Computed values

At the r²SCAN level, Li<sub>2</sub>ZnTiO<sub>4</sub> (Pmn2<sub>1</sub>) shows a cell volume per atom of 11.0 Å³/atom.

According to GGA-PBE, KMnSe<sub>2</sub> (I-4m2) has a heat of formation of -0.68 eV atom⁻¹.

According to derived from a Pourbaix diagram (r2SCAN+U, with tabulated energies of ions and oxides), manganese(II) tungstate (MnWO₄) (P2/c) has a highest energy above the Pourbaix hull per Mn atom at pH 0 for potentials from 1.23 to 1.8 V of 2.09 eV.

At the r²SCAN level, BrF5 (I4) shows a heat of formation of -0.98 eV atom⁻¹.

At the r²SCAN level, CsLiAu2Te2 (Cccm) shows a ρ<sub>calc</sub> of 6.69 g/cc, a formation energy with respect to competing phases of 12 meV atom⁻¹ and an atomization energy per atom of 3.00 eV atom⁻¹.

At the r²SCAN level, Mn3Ni2PdAs3 (I-4m2) shows a maximum local magnetic moment of 3.89 μB, a net magnetization of 1.01 T, an abs((N_↑ − N_↓)/(N_↑ + N_↓)) at E<sub>F</sub> of 60 % and a magnetic energy difference ΔE = E<sub>other</sub> − E<sub>FM</sub> (lowest-energy other order) of 49 meV per magnetic atom.

At the r²SCAN level, YFeC (P4<sub>2</sub>/mmc) shows a cell volume per atom of 16.0 Å³/atom.

At the r²SCAN level, LaCdAlO<sub>4</sub> (I4mm) shows a heat of formation of -2.83 eV atom⁻¹.